Simulation summary

compound; symmetry; system; functional; volume [Å³ per atom]; experiment
C₁₂H₁₂F₄CuN₂; P1̄, #2; -; HSE06+D3(BJ); 9.3; -
hcp La; P63/mmc; -; HSE12s; 40.1; La (Fm-3m): volume = 37.30 Å³/atom (diffraction)
calcium lithium antimonide (CaLi₄Sb₂); R3̄m, #166; -; hybrid DFT (HSE06); 21.7; -
CdSiF₆; R3̄, #148; -; DFT (r2SCAN); 12.2; -
intermetallic Re₃Pt₁₂Cu; P4/mmm, #123; -; hybrid DFT (HSE06); 14.8; -
Na₅HF₄; C2/m, #12; -0.5% (010) biaxial strain; DFT (r2SCAN); 12.1; -
intermetallic Hf₈Cr; I4/mmm, #139; -; DFT (r2SCAN); 21.1; -
tantalum molybdenum oxide (Ta₂MoO₆); P3̄1m, #162; -; vdW-DF2; 12.6; -
hafnium gallium carbide (Hf₅Ga₂C₃); R3̄m, #166; +0.8% (101̄0) biaxial strain; DFT (r2SCAN); 15.6; -
intermetallic AlCrRh₄Ga₂; P4/mmm, #123; -; r2SCAN+rVV10; 13.4; -
Si5Ge4Sn; Imm2; +1.2% uniaxial strain along [001]; DFT (r2SCAN); 22.6; -
ordered Nb₂.₅Ta₀.₅W₂; P4/mmm, #123; -; SevenNet-l3i5 (machine-learned potential); 17.3; -
ZrTi3O8; Pm; -2.4% uniaxial strain along [010]; PET-MAD-S 1.6 (machine-learned potential); 11.9; -
Hg₅ZnSe₅Te; Pmm2, #25; -; DFT-LDA; 28.2; -
cubic La₂O₃; Ia3̄, #206; -; DFT (PBEsol); 17.9; volume = 18.62 Å³/atom (diffraction)
HfCuGeSi; P4/nmm, #129; -; DFT (PBEsol); 15.4; -